First-principles data

Q: What does PBEsol give for indium germanate (In$_{2}$Ge$_{2}$O$_{7}$) (Fd$\bar{3}$m, cubic) (ε$_{biax}$ = +1.5% in the (111) plane)?
A: The calculated smallest direct gap is 1.262 eV.
Experiment gives unstrained In2Ge2O7 (C2/m) a band gap of 4.43 eV.

Task: estimate the r2SCAN result for half-Heusler TiNiGe (F$\bar{4}$3m, cubic) (uniaxially strained by +2.4% along [111], zero transverse strain).
Answer: calculated smallest direct gap 1.528 eV

Task: estimate the HSE06 result for Sn$_{3}$SiO$_{8}$ (C222, orthorhombic).
Answer: calculated smallest direct gap 3.633 eV, hole mass (harmonic mean over directions) 2.946 m_e, shear modulus (Hill average) 69.95 GPa, Young's modulus (Hill average) 186.5 GPa, Poisson's ratio (Hill average) 0.333 and longitudinal speed of sound in a polycrystal 6.928 km/s

Task: estimate the CAM-B3LYP result for C$_{31}$H$_{19}$N$_{3}$ (Cc, monoclinic) (-1.5% biaxial strain in (001), no Poisson relaxation).
Answer: calculated smallest direct gap 5.952 eV

Task: estimate the GW (G0W0 from r2SCAN) result for ScGe$_{2}$SbTe$_{5}$ (P3m1, trigonal) (ε$_{biax}$ = +1% in the (0001) plane).
Answer: calculated smallest direct gap 0.618 eV

Task: estimate the HSE06+D3 result for C$_{16}$H$_{12}$O$_{2}$ (P2$_{1}$, monoclinic).
Answer: calculated smallest direct gap 3.725 eV and hole mass (harmonic mean over directions) 3.955 m_e

Q: What does HSE06 give for SrCu$_{2}$S$_{2}$ (I4/mmm, tetragonal)?
A: The calculated smallest direct gap is 2.047 eV.

Q: What does WC give for LAO (LaAlO$_{3}$) (Pm$\bar{3}$m, cubic) (cell parameters taken from LaTiO$_{3}$)?
A: The calculated smallest direct gap is 3.460 eV.
As measured, unstrained LaAlO3 (R-3c) has a band gap of 5.6 eV (single crystal, optical measurement).

Task: estimate the HSE06 result for Al$_{7}$P$_{4}$Sb$_{3}$ (R3m, rhombohedral).
Answer: calculated smallest direct gap 1.141 eV

Task: estimate the HSE06+D3 result for rhombohedral S (R-3).
Answer: calculated smallest direct gap 3.514 eV

Q: What does SOGGA give for Ba$_{4}$Cu$_{2}$S$_{5}$O (C2/m, monoclinic)?
A: The calculated smallest direct gap is 0.407 eV.

Q: What does evGW0@r2SCAN give for Zr$_{2}$N$_{2}$O (I4/mmm, tetragonal) (ε$_{biax}$ = +1% in the (100) plane)?
A: The calculated smallest direct gap is 3.166 eV.

Q: What does r2SCAN+rVV10 give for BiSbTe3 (R3m)?
A: The calculated smallest direct gap is 0.428 eV.

Task: estimate the MVS result for Rb$_{2}$K$_{2}$CdBi$_{2}$ (R$\bar{3}$m, rhombohedral) (ε$_{biax}$ = +2% in the (10$\bar{1}$0) plane).
Answer: calculated smallest direct gap 1.332 eV

Task: estimate the HSE06 result for SbNO (I2$_{1}$2$_{1}$2$_{1}$, orthorhombic) (-4.5% strain applied along the [001] axis).
Answer: calculated smallest direct gap 2.888 eV, hole mass (harmonic mean over directions) 3.183 m_e, energy relative to the unstrained cell 2.484 meV/atom and uniaxial stress, positive in tension -0.824 GPa

Q: What does HSE06 give for Y$_{2}$ZnSnO$_{6}$ (C2/m, monoclinic) (under an applied pressure of 7.5 GPa)?
A: The calculated smallest direct gap is 4.684 eV and the median energy of the optical transitions is 10.55 eV.

Task: estimate the vdW-DF-C09 result for Na$_{2}$SiMoN$_{4}$ (I$\bar{4}$, tetragonal).
Answer: calculated smallest direct gap 2.442 eV

Q: What does GAM give for C$_{12}$H$_{4}$F$_{4}$Cl$_{2}$Se$_{2}$ (P$\bar{1}$, triclinic)?
A: The calculated smallest direct gap is 1.697 eV.

Task: estimate the r2SCAN result for CsPbCO$_{3}$H (P$\bar{6}$m2, hexagonal) (under an applied pressure of 1.5 GPa).
Answer: calculated smallest direct gap 1.448 eV

Q: What does HSE06 give for ZnGa$_{2}$GeO$_{6}$ (R3, rhombohedral)?
A: The calculated smallest direct gap is 4.450 eV.

Task: estimate the GW (G0W0 from PBE) result for Rb$_{3}$Cl$_{2}$Br (P$\bar{3}$m1, trigonal).
Answer: calculated smallest direct gap 7.228 eV

Task: estimate the r2SCAN result for Ag$_{2}$CaSiS$_{4}$ (Pmn2$_{1}$, orthorhombic) (+3% biaxial strain in (001), no Poisson relaxation).
Answer: calculated smallest direct gap 2.388 eV

Task: estimate the PBEsol result for Lu$_{2}$SSe$_{2}$ (Immm, orthorhombic) (-1% strain applied along the [001] axis).
Answer: calculated smallest direct gap 1.257 eV

Task: estimate the evGW@r2SCAN result for trimethylamine borane (C$_{3}$H$_{12}$BN) (R3m, rhombohedral) (under an applied pressure of 3 GPa).
Answer: calculated smallest direct gap 10.93 eV